DFT results

| Compound | Symmetry | Functional | Average volume per atom [Å3/atom] | measured |
|---|---|---|---|---|
| cubic perovskite caesium lead chloride | - | MS2 | 36.4 | volume 35.22 Å³/atom (diffraction) |
| SnGe2Se3 | No. 164 | AM05 | 23.1 | - |